Comparing methods with experiment: lattice constant a

### Ce2Ni2In (P4/mbm)
| source | value | notes |
|---|---|---|
| DFT-PBE | 7.537 Å | calculated |
| experiment | 7.499 Å | U3Si2 type |

### ErNi3Al9 (R32)
| source | value | notes |
|---|---|---|
| DFT-PBE | 7.27 Å | calculated |
| experiment | 7.272 Å | diffraction |

### LaCo12B6 (R-3m)
| source | value | notes |
|---|---|---|
| DFT-PBE | 9.448 Å | calculated |
| DFT-PBEsol | 9.342 Å | calculated |
| experiment | 9.499 Å | SrNi12B6 type, 200 K |
| experiment | 9.53 Å | SrNi12B6 type, 300 K |
| experiment | 9.534 Å | SrNi12B6 type, 298 K |

### UAuCu4 (F-43m)
| source | value | notes |
|---|---|---|
| DFT-PBEsol | 7.019 Å | calculated |
| experiment | 7.079 Å | AuBe5 type, annealed 8 days at 727 C, X-ray diffraction |

### CeRhIn5 (P4/mmm)
| source | value | notes |
|---|---|---|
| DFT-PBEsol | 4.628 Å | calculated |
| DFT-PBE | 4.711 Å | calculated |
| PBE0 | 4.675 Å | calculated |
| PBE+D3 | 4.647 Å | calculated |
| DFT (r2SCAN) | 4.683 Å | calculated |
| experiment | 4.652 Å | single crystal, single-crystal X-ray diffraction |

### Y2Co12P7 (P-6)
| source | value | notes |
|---|---|---|
| DFT (r2SCAN) | 8.903 Å | calculated |
| experiment | 9.055 Å | powder X-ray diffraction |

### A15 V3Sb
| source | value | notes |
|---|---|---|
| DFT-PBEsol | 4.871 Å | calculated |
| DFT-PBE | 4.932 Å | calculated |
| DFT (r2SCAN) | 4.905 Å | calculated |
| experiment | 4.941 Å | A15 |

### La2Si3N4O3 (P-421m)
| source | value | notes |
|---|---|---|
| DFT-PBEsol | 7.768 Å | calculated |
| DFT-PBE | 7.828 Å | calculated |
| experiment | 7.89 Å | - |

### PuSe (Fm-3m)
| source | value | notes |
|---|---|---|
| DFT-PBEsol | 5.769 Å | calculated |
| experiment | 5.77 Å | NaCl type |
| experiment | 5.793 Å | NaCl type, 298 K |

### HoCr6Ge6 (P6/mmm)
| source | value | notes |
|---|---|---|
| DFT-PBEsol | 5.031 Å | calculated |
| experiment | 5.149 Å | neutron diffraction |

### ThGeO4 (I41/a)
| source | value | notes |
|---|---|---|
| DFT (r2SCAN) | 5.152 Å | calculated |
| experiment | 5.145 Å | scheelite type, X-ray diffraction |

### CaGa2 (P63/mmc)
| source | value | notes |
|---|---|---|
| DFT (r2SCAN) | 4.443 Å | calculated |
| DFT-PBEsol | 4.43 Å | calculated |
| DFT-PBE | 4.519 Å | calculated |
| experiment | 4.471 Å | Guinier powder XRD |